DFT results

Ti4HfCN4 (R3m, No. 160) (-1.5% (0001) biaxial strain) was studied in PET-OMAD-S (machine-learned potential), where its volume equals 9.7 Å³ per atom.
Within MACE-MPA-0 (machine-learned potential), B2 NiAl (-0.5% (001) biaxial strain) is found to have a volume of 12.0 Å³ per atom. Experimentally, unstrained NiAl (Pm-3m) has a volume of 11.96 Å³/atom (diffraction).
Within r2SCAN, WNi (P4/mmm, No. 123) (-1.6% (001) biaxial strain) is found to have a volume of 13.0 Å³ per atom.
MoPd2Co3Si3 (Amm2, No. 38) was studied in PBEsol, where its volume equals 12.3 Å³ per atom.
InGaAlSb3 (P3m1, No. 156) was studied in LDA, where its volume equals 30.0 Å³ per atom.
Within PBE, Hf2MnGa3 (Pbcm, No. 57) is found to have a volume of 17.3 Å³ per atom.
ScB2N3 (Fmm2, No. 42) was studied in rVV10, where its volume equals 10.2 Å³ per atom.
FeMoSi2 (P2_1, No. 4) (+2% (001) biaxial strain) was studied in PBEsol, where its volume equals 12.8 Å³ per atom.
Within PBE+D3(BJ), SbB3N4 (Imm2, No. 44) is found to have a volume of 13.0 Å³ per atom.
B20 CoGe (P213) (at 4 GPa) was studied in r2SCAN+rVV10, where its volume equals 11.7 Å³ per atom.
Within rev-vdW-DF2, NiPS3 (C2/m, No. 12) (-0.5% (001) biaxial strain) is found to have a volume of 18.0 Å³ per atom.
TaWCSi (C2/m, No. 12) (-1.2% (001) biaxial strain) was studied in SCAN, where its volume equals 12.6 Å³ per atom.
alpha-Ti (P63/mmc) (-0.8% biaxial strain in the (10-10) plane) was studied in GFN1-xTB (tight binding), where its volume equals 18.1 Å³ per atom. Experiment gives unstrained Ti (P63/mmc) a volume of 17.66 Å³/atom (diffraction).
Within PET-OMAD-S (machine-learned potential), CoNiSi4 (R-3m, No. 166) is found to have a volume of 12.7 Å³ per atom.
ZnSnO2 (P4/nmm, No. 129) was studied in LDA, where its volume equals 16.2 Å³ per atom.
Within PET-OMat-S+D3(BJ) (machine-learned potential), chalcopyrite BeSiN2 (+1.2% uniaxial strain parallel to [001]) is found to have a volume of 8.3 Å³ per atom. When unstrained BeSiN2 (Pna21) is measured, the volume is 8.36 Å³/atom (diffraction).
Within LDA, PtTe2 (P-3m1) is found to have a volume of 23.5 Å³ per atom. Measurements on PtTe2 (P-3m1) find a volume of 24.43 Å³/atom (diffraction).
VNbTi2Si4 (Pmmm) (at 2.5 GPa) was studied in PET-OMAD-S (machine-learned potential), where its volume equals 14.0 Å³ per atom.
Ca2AsCl (P3m1, No. 156) was studied in LDA, where its volume equals 28.2 Å³ per atom.
Within PBE, InB3N4 (P-43m) is found to have a volume of 8.1 Å³ per atom.
Within PBEsol, ScAlN2 (R-3m, No. 166) is found to have a volume of 9.7 Å³ per atom.
Within PBEsol, hexagonal close-packed Tc (+2.4% uniaxial strain parallel to [1-100]) is found to have a volume of 14.1 Å³ per atom. As measured, unstrained Tc (P63/mmc) has a volume of 14.30 Å³/atom (diffraction).
Bi4SeS (Pc, No. 7) was studied in MACE-MPA-0 (machine-learned potential) (remark: doubtful: it relaxed to a cell whose proportions differ from the given one's by over 8%), where its volume equals 30.8 Å³ per atom.
Within PET-OMat-S (machine-learned potential), NaSr2LaTi4O12 (P-42m) (-1.6% biaxial strain in the (001) plane) is found to have a volume of 11.8 Å³ per atom.